Computed values

| compound | symmetry | system | measured | functional | atomic volume [Å³ per atom] |
|---|---|---|---|---|---|
| GeClBr | Pmn21 | - | - | r2SCAN+rVV10 | 29.2 |
| Ca2PbI6 | C2/m | - | - | r2SCAN+rVV10 | 41.3 |
| cadmium monosulfide | #160 | biaxially strained by +1.5% in the (0001) plane | unstrained CdS (F-43m): volume = 24.81 Å³/atom (diffraction) | Stillinger-Weber (force field) | 25.4 |
| Ga3AlN4 | Amm2 | +3% uniaxial strain along [001] | - | PET-OMat-S (machine-learned potential) | 11.6 |
| Ag2Au2SnSb | #99 | - | - | DFT-PBEsol | 19.9 |
| BaRh2Sn | R-3m | - | - | PET-OMAD-S (machine-learned potential) | 24.1 |
| Mo2Si | #140 | - | - | DFT (LDA) | 14.0 |
| Nb10SnPb | #12 | uniaxially strained by -1.5% along [100] | - | BEEF-vdW | 18.8 |
| hexagonal hafnium diboride | - | biaxially strained by +1.5% in the (10-10) plane | unstrained HfB2 (P6/mmm): volume = 9.90 Å³/atom (diffraction) | PET-MAD-S 1.6 (machine-learned potential) | 10.0 |
| ordered K0.5Na0.5CN | #15 | - | - | DFT-r2SCAN | 18.9 |
| NbAuIn2 | #123 | - | - | DFT-r2SCAN | 19.3 |
| Ca5Sb2OTe | #123 | - | - | DFT (LDA) | 25.5 |